DFT results

RS-DDH run on monoclinic ordered Mg₀.₅Cd₀.₅Te₀.₂₅S₀.₇₅ (space group #6) finished: calculated band gap E_g = 2.38 eV
HSE06 run on MgTe (space group Pmmn) finished: calculated band gap E_g = 3.17 eV [experiment: MgTe (F-43m): band gap = 3.5 eV (quoted in the Experimental column of Table 1)]
HSE06 run on ilmenite-type CaSnO₃, -2% uniaxial strain parallel to [112̄0] finished: calculated band gap E_g = 4.89 eV [experiment: unstrained CaSnO3 (R-3): band gap = 4.4 eV (powder, optical absorption)]
HSE06 run on InGaSb2 (space group P3m1) finished: calculated band gap E_g = 0.00 eV [experiment: Ga0.5In0.5Sb (alloy, F-43m): band gap = 0.34 eV]
PBEsol+SOC run on orthorhombic PtPdCo₂Ni₂ (space group #44) finished: calculated band gap E_g = 0.00 eV
rev-vdW-DF2 run on tetragonal ordered Mg₀.₂Hg₀.₈S₀.₂Te₀.₈ (space group #119), pressure: 3 GPa finished: calculated band gap E_g = 0.00 eV
HSEsol run on rhombohedral Sr₂IrNi (space group #160) finished: calculated band gap E_g = 0.00 eV
MS-PBEl run on L10 TiGa finished: calculated band gap E_g = 0.00 eV
HSE06 run on tetragonal ordered MgSe₀.₄Te₀.₆ (space group #119) finished: calculated band gap E_g = 3.04 eV
HSE06 run on orthorhombic LaCuSe₂ (space group #51), at the lattice parameters of LaCuS₂ finished: calculated band gap E_g = 0.53 eV
vdW-DF2 run on rhombohedral Ca₂Cu₃Si (space group #166) finished: calculated band gap E_g = 0.00 eV
r2SCAN run on tetragonal AgZnVO₄ (space group #82), +0.8% (100) biaxial strain finished: calculated band gap E_g = 2.48 eV
HSE06 run on GeSi5C6 (space group C222), on the lattice of SnSi5C6 finished: calculated band gap E_g = 2.34 eV
WC run on Al6P5As (space group C222), +0.8% uniaxial strain along [010] finished: calculated band gap E_g = 1.30 eV
RS-DDH run on GaAl3N4 (space group P-43m), +1.5% biaxial strain in the (001) plane finished: calculated band gap E_g = 4.83 eV [experiment: Al0.75Ga0.25N (alloy, wurtzite, P63mc): band gap = 5.25 eV (film, 300 K, deep-UV photoluminescence)]
PBEsol run on Cd2Hg2ZnSe5 (space group R3m), -1.2% biaxial strain in the (10-10) plane finished: calculated band gap E_g = 0.00 eV